DFT-PBEsol predicts that ordered Hf0.5Zr0.5N (space group C2/m, No. 12) ((010) in-plane biaxial strain of +2.4%) has a mean atomic volume of 11.9 Å^3/atom.
DFT-PBEsol predicts that yttrium niobate (space group Cmmm, No. 65) has a mean atomic volume of 13.2 Å^3/atom. As measured, YNbO4 (C2/c) has a volume of 12.36 Å³/atom (diffraction).